First-principles data

Task: estimate the DFT-PBEsol result for Cd1 Ge2 O5 (P-1).
Answer: mean atomic volume 11.3 Å³ per atom

Task: estimate the DFT-r2SCAN result for SnGeC2 (P-4m2).
Answer: mean atomic volume 13.9 Å³ per atom

Task: estimate the PET-OMat-S (machine-learned potential) result for Hf1 O5 W1 (P1) (remark: doubtful).
Answer: mean atomic volume 14.3 Å³ per atom

Q: What does PET-OMAD-S (machine-learned potential) give for B1 C3 V2 W2 (Cm)?
A: The mean atomic volume is 9.3 Å³ per atom.

Task: estimate the DFT-PBEsol result for MgZr6Bi2 (P-62m).
Answer: mean atomic volume 22.8 Å³ per atom

Task: estimate the DFT-HSE06 result for Be1 Cd1 Hg3 S5 (P1).
Answer: mean atomic volume 23.0 Å³ per atom

Q: What does DFT-r2SCAN give for Ti4Nb2CN5 (C2/m)?
A: The mean atomic volume is 10.0 Å³ per atom.

Task: estimate the DFT-r2SCAN result for CrCo2 (P21/m).
Answer: mean atomic volume 10.3 Å³ per atom

Q: What does DFT-PBEsol give for WNi5PtCu5 (Cm)?
A: The mean atomic volume is 11.6 Å³ per atom.

Task: estimate the r2SCAN+rVV10 result for Hf1 Ti4 Zn5 (P4/mmm).
Answer: mean atomic volume 15.5 Å³ per atom

Task: estimate the PET-OMat-S (machine-learned potential) result for Al5 Cu2 Ru3 (P2/m).
Answer: mean atomic volume 13.4 Å³ per atom

Task: estimate the r2SCAN+D3(BJ)-ATM result for Hf1 Zr2 (P6/mmm).
Answer: mean atomic volume 22.4 Å³ per atom

Q: What does PET-OMat-S (machine-learned potential) give for Ca2 Si1 Te4 (Cmmm)?
A: The mean atomic volume is 34.6 Å³ per atom.

Task: estimate the DFT-r2SCAN result for Ba2 P2 Sn1 (P21/c).
Answer: mean atomic volume 32.1 Å³ per atom

Task: estimate the DFT-r2SCAN result for Dy1 O4 V1 (I41/amd).
Answer: mean atomic volume 13.3 Å³ per atom
Measurements on it find a volume of 13.34 Å³/atom (diffraction).

Q: What does DFT-r2SCAN give for Ag3 Al4 Cu1 O8 (R-3m)?
A: The mean atomic volume is 10.7 Å³ per atom.

Q: What does DFT-r2SCAN give for Mg2 O3 Zn1 (Cmc21)?
A: The mean atomic volume is 11.8 Å³ per atom.

Q: What does DFT-HSE06 give for Bi1 H1 Sr1 Zn1 (P3m1)?
A: The mean atomic volume is 22.7 Å³ per atom.

Task: estimate the PET-OMat-S (machine-learned potential) result for As1 Cd1 K1 (P4/nmm).
Answer: mean atomic volume 28.7 Å³ per atom

Task: estimate the DFT-PBEsol result for B4 V1 W1 (Pmmm).
Answer: mean atomic volume 8.2 Å³ per atom

Task: estimate the MACE-MPA-0 (machine-learned potential) result for As2 P1 Sc4 Se1 (P4/mmm).
Answer: mean atomic volume 20.0 Å³ per atom

Task: estimate the Hartree-Fock result for Al1 S3 Si1 (P-31m).
Answer: mean atomic volume 20.0 Å³ per atom

Q: What does PET-OMat-S+D3(BJ) (machine-learned potential) give for Hg1 S3 Zn2 (P3m1)?
A: The mean atomic volume is 21.4 Å³ per atom.

Task: estimate the DFT-PBEsol result for Al1 As1 Ga2 In1 P3 (Pm).
Answer: mean atomic volume 22.0 Å³ per atom

Q: What does DFT-PBEsol give for InGaS2 (P21/m)?
A: The mean atomic volume is 26.7 Å³ per atom.

Task: estimate the DFT-PBEsol result for cubic LaAlO3.
Answer: mean atomic volume 10.7 Å³ per atom
As measured, LaAlO3 (Pm-3m) has a volume of 11.08 Å³/atom (diffraction).

Q: What does DFT-r2SCAN give for Ca1 In4 O9 Sr2 (R32)?
A: The mean atomic volume is 14.5 Å³ per atom.

Task: estimate the PET-OMat-S (machine-learned potential) result for Ir1 Ru1 (P-3m1).
Answer: mean atomic volume 14.2 Å³ per atom

Q: What does r2SCAN+D4 give for BiInSb2Se6 (Cm)?
A: The mean atomic volume is 27.6 Å³ per atom.

Q: What does PET-OMat-S (machine-learned potential) give for Ag1 Cu1 Se4 Y2 (Pm)?
A: The mean atomic volume is 24.9 Å³ per atom.

Task: estimate the DFT-r2SCAN result for MoPd3Rh5 (Imm2).
Answer: mean atomic volume 14.2 Å³ per atom

Q: What does PET-OMAD-S (machine-learned potential) give for Ba1 Ge2 (P4332)?
A: The mean atomic volume is 27.2 Å³ per atom.
In experiments on Ba1 Ge2 (I41/amd), the volume is 27.93 Å³/atom (diffraction).